Computed values

When a (10-10) slab of HgCdS2 in #186 (3.6-Å-thick slab) is calculated with HSE06@PBE, the theoretical minimum direct band gap is 2.164 eV.

When a (001) thin film of magnesium sulfide (thickness of about 10 Å, with substitution of the outermost Mg by Ca) is calculated with PBE+D3(BJ), the theoretical minimum direct band gap is 2.789 eV.

Experimentally, bulk GaAs0.25Sb0.75 (alloy, F-43m) has a band gap of 0.68 eV (polycrystal, 300 K, optical). We ran r2SCAN on a (0 1 0) slab of Ga4AsSb3 in #8 (6.4-Å-thick slab) and found that its theoretical minimum direct band gap is 0.646 eV.

We ran PBE0@PBE on a (11-20) slab of silver tantalate in #167 (5.5-Å-thick slab) and found that its theoretical minimum direct band gap is 4.817 eV.

We ran HSE06@PBE on an ultrathin sheet of rhombohedral molybdenum disulphide (N = 2 layers) and found that its theoretical minimum direct band gap is 2.352 eV.

When bulk RbBr (NaCl structure, Fm-3m) is measured, the band gap is 7.2 eV. When a (1 1 0) slab of B2 rubidium bromide (11.5-Å-thick slab) is calculated with PBE0@PBE, the theoretical minimum direct band gap is 5.592 eV.

Experimentally, Bi2Se2Te (alloy, R-3m) has a band gap of 0.25 eV (ARPES at 10-80 K). We ran r2SCAN+D3(BJ) on skippenite (Bi2Se2Te) and found that its theoretical minimum direct band gap is 0.998 eV.

Experiment gives bulk ZnSb2O6 (P42/mnm) a band gap of 3.31 eV (single crystal, 295 K, UV-vis absorption edge). When a (0 0 1) slab of ordoñezite (zinc antimonate) (18.7-Å-thick slab) is calculated with HSE06@PBE, the theoretical minimum direct band gap is 2.447 eV.

When a (1 1 0) slab of zircon thorium germanate (12.8-Å-thick slab) is calculated with HSE06+D3(BJ), the theoretical minimum direct band gap is 5.223 eV.

When a (11-20) slab of In5PAs4 in #160 (4.3-Å-thick slab) is calculated with r2SCAN, the theoretical minimum direct band gap is 1.957 eV.

Experimentally, MgZnO2 (alloy, P63mc) has a band gap of 4.5 eV (film). We ran HSE06+D3(BJ) on a (10-10) slab of MgZnO2 in #166 (4.3-Å-thick slab) and found that its theoretical minimum direct band gap is 2.112 eV.

We ran r2SCAN on PbSb2O6-type calcium metaantimonate and found that its theoretical minimum direct band gap is 3.728 eV.

When a (110) thin film of indium arsenide (thickness of about 9 Å, with substitution of the outermost As by P) is calculated with HSE06@PBE, the theoretical minimum direct band gap is 1.458 eV.

Experimentally, bulk KF (NaCl structure, Fm-3m) has a band gap of 11.0 eV (approximate value). When the (001) surface of KF in Fm-3m (10.8 Å film) is calculated with r2SCAN, the theoretical minimum direct band gap is 5.944 eV.

We ran PW91 on a (0 1 0) slab of SnGeSi4 in #44 (8.1 Å thick hydrogen-passivated film) and found that its theoretical minimum direct band gap is 0.925 eV.

We ran HSEsol on an ultrathin sheet of HfPtSSe3 in #8 (N = 4 layers) and found that its theoretical minimum direct band gap is 1.592 eV.

When a (1 0 0) slab of Sc3AlN4 in #139 (6.6-Å-thick slab) is calculated with PBEsol, the theoretical minimum direct band gap is 0.504 eV.

Measurements on bulk HfSe2 (1T, P-3m1) find a smallest direct gap of 2.02 eV (reflectivity). When an ultrathin sheet of 1T-hafnium diselenide in #164 (N = 4 layers) is calculated with r2SCAN, the theoretical minimum direct band gap is 1.699 eV.

As measured, bulk Ga0.5In0.5As (alloy, F-43m) has a band gap of 0.81 eV. We ran HSE06 on a (11-20) slab of CuPt-ordered InGaAs2 in #160 (8.3-Å-thick slab) and found that its theoretical minimum direct band gap is 1.695 eV.

We ran HSE06@PBE on a (0 1 0) slab of SiGeO4 in #65 (9.3-Å-thick slab) and found that its theoretical minimum direct band gap is 3.630 eV.

In the lab, bulk CuCl (F-43m) shows a band gap of 3.4 eV (direct). When the (110) surface of zinc-blende CuCl in F-43m (9.4 Å film) is calculated with HSE06, the theoretical minimum direct band gap is 2.715 eV.

When a (110) film of InBi (about 10 Å thick, with As for the outermost Bi) is calculated with HSE06, the theoretical minimum direct band gap is 0.406 eV.

We ran HSE06@PBE on a (11-20) slab of SiSn in #156 (8.5 Å thick hydrogen-passivated film) and found that its theoretical minimum direct band gap is 1.774 eV.

In experiments on ZnS (F-43m), the band gap is 3.84 eV (β, zincblende). When sphalerite (zinc sulphide) is calculated with HSE06@PBE, the theoretical minimum direct band gap is 3.313 eV.

In experiments on InSe (P-6m2), the band gap is 1.31 eV (4 K, near-band-edge photoluminescence peak). We ran PBE0@PBE on epsilon-InSe in P-6m2 and found that its theoretical minimum direct band gap is 1.557 eV.

As measured, SiO2 (P42/mnm) has an optical gap of 8.75 eV (single crystal, 290 K, optical absorption threshold). We ran PBE on α-cristobalite silica and found that its theoretical minimum direct band gap is 5.841 eV.

We ran HSE06@PBE on the (100) surface of Cd2SeS in Pmn21 (6.4 Å film) and found that its theoretical minimum direct band gap is 2.426 eV.

We ran TPSS on K2HgO2 in I4/mmm and found that its theoretical minimum direct band gap is 2.467 eV.

Experimentally, C (diamond, Fd-3m) has a smallest direct gap of 7.4 eV (298 K). We ran HSE06@PBE on hexagonal diamond (carbon) and found that its theoretical minimum direct band gap is 6.281 eV.

In experiments on GaSe (P63mc), the band gap is 3.0 eV (film, 2 layers, 77 K, scanning tunnelling spectroscopy). We ran LDA on an ultrathin sheet of δ-gallium selenide in #186 (N = 4 layers) and found that its theoretical minimum direct band gap is 0.953 eV.

When Na2HF in #123 is calculated with HSE06@PBE, the theoretical minimum direct band gap is 6.224 eV.

When a (11-20) slab of KO3Br in #160 (15.1-Å-thick slab) is calculated with HSE06, the theoretical minimum direct band gap is 5.639 eV.